Calculated properties

rock-salt GeSe (Fm-3m); LDA+SOC; cell volume per atom 21.1 Å³/atom [lab value: GeSe (Pnma): volume = 22.91 Å³/atom (diffraction)]
VHfAsP (Imm2, orthorhombic), in the TaVAsP lattice; vdW-DF-cx; net magnetic moment μ 0.00 Bohr magnetons per atom